* CsPbI2Br [Pmmm], started as P21/m: PET-OMAD-S (machine-learned potential) volume 43.7 Å³ per atom [experiment: CsPbI2Br (P21/m): volume = 48.16 Å³/atom (295 K, diffraction)]
* AgLiTa2S6 [Cmmm]: MACE-MPA-0 (machine-learned potential) volume 20.7 Å³ per atom
* TaPbGe2 [Pmm2]: RPBE volume 27.0 Å³ per atom
* CdCoB2 [Amm2], at 2.5 GPa: PET-MAD-S 1.6 (machine-learned potential) volume 10.6 Å³ per atom
* KScTi2O6 [Amm2]: PBEsol volume 11.7 Å³ per atom
* TiHf2N3 [P-3m1]: PBE volume 11.1 Å³ per atom
* Al8AgCuNi2Pt4 [Imm2], (001)-plane biaxial strain: +2%: PBE volume 14.3 Å³ per atom
* PtZrSi2 [Pmn21], (001)-plane biaxial strain: -1.5%: LDA volume 15.0 Å³ per atom
* MoNa2O4 [Fd-3m], under uniaxial strain of -1% in the [001] direction: PBEsol volume 13.3 Å³ per atom [experiment: unstrained MoNa2O4 (Fd-3m): volume = 13.50 Å³/atom (298 K, diffraction)]
* PdP6H12O4 [C2/m]: r²SCAN+rVV10 volume 12.9 Å³ per atom
* In4S3Te3 [C2/m]: optB88-vdW volume 28.9 Å³ per atom
* ScAgOS [P3m1]: PBEsol volume 17.4 Å³ per atom
* Zr3SrBa2O9 [Pmm2]: rigid-ion Morse (force field) (remark: doubtful) volume 14.6 Å³ per atom
* thorutite (Ti2ThO6), under uniaxial strain of +3% in the [001] direction: SevenNet-l3i5 (machine-learned potential) volume 13.4 Å³ per atom [experiment: unstrained Ti2ThO6 (C2/m): volume = 12.86 Å³/atom (diffraction)]
* Ta2Nb4CN2 [C2], -1% uniaxial strain along [001]: r2SCAN volume 13.5 Å³ per atom
* rutile NbO2: r2SCAN volume 11.8 Å³ per atom [experiment: NbO2 (I41/a): volume = 11.72 Å³/atom (diffraction)]